According to MACE-MPA-0 (machine-learned potential), LaGaO3 (Pm-3m) has an average volume per atom of 12.0 Å3/atom. Measurements on LaGaO3 (Pnma) find a volume of 11.78 Å³/atom (diffraction).
At the revPBE level, V (Im-3m) shows a near-Fermi-level density of states (DOS, window half-width ≈ 0.4 eV) of 1.573 states/eV per atom, a free-carrier plasma energy averaged over all directions of 8.396 eV and a directionally averaged resistivity–mean free path product of 3.378 10⁻¹⁶ Ω m². When it is measured, the plasma energy is 5.2 eV.
At the EAM (force field) level, Co2Ni2CuPd (P3m1) (1 + 1 superlattice) shows a bulk modulus K of 155 GPa.
According to PBE+D3, a sheet of InTe (two layers, turned 180°, Te over a hollow) has an E_vac − E_VBM of 4.96 eV.